Simulation summary

r²SCAN run on D03 Fe3Si (remark: doubtful) finished: formation energy per atom = -0.21 eV atom⁻¹ [experimental value: formation enthalpy -93.72 kJ/mol]
PET-OMat-S (machine-learned potential) run on spinel NiCo2S4, -1.2% biaxial strain in the (110) plane finished: strain energy = 2.737 meV/atom, average in-plane stress (σxx + σyy)/2 (tensile > 0) = -2.582 GPa
GFN1-xTB (tight binding) run on ordered Ge0.3Si0.7 (space group No. 44) finished: incompressibility = 80 GPa
SevenNet-l3i5+D3(BJ) (machine-learned potential) run on LuScO2Br2 (space group No. 99) (remark: without LO-TO splitting) finished: highest optical phonon frequency at Γ = 569 cm⁻¹
GGA-PBEsol run on Sc2InGa2N5 (space group Immm), at 6 GPa finished: unit-cell parameter a = 3.112 angstrom, b-axis length = 4.429 angstrom, c lattice constant = 15.35 angstrom, crystallographic density Dx = 6.501 g/cm^3, ⟨dNN⟩ = 2.142 angstrom
PET-MAD-S 1.6 (machine-learned potential) run on ordered Hg0.5Cd0.5Se (space group No. 156) (remark: without LO-TO splitting) finished: highest optical phonon frequency at Γ = 180 cm⁻¹
GGA-PBEsol run on Sr2ScTaO6 (space group Amm2), +5.4% shear strain between [001] and [100] (remark: doubtful: the cell may not be fully relaxed) finished: ⟨dNN⟩ = 2.124 angstrom, shortest Ta–X distance (X in the first shell) = 1.942 angstrom, distance from Ta to its farthest first-shell neighbor = 2.026 angstrom
GGA-PBEsol run on Mn2P (space group No. 189), no spin finished: atomic volume = 10.6 Å3/atom [experimental value: Mn2P (P-62m): volume 12.26 Å³/atom (diffraction)]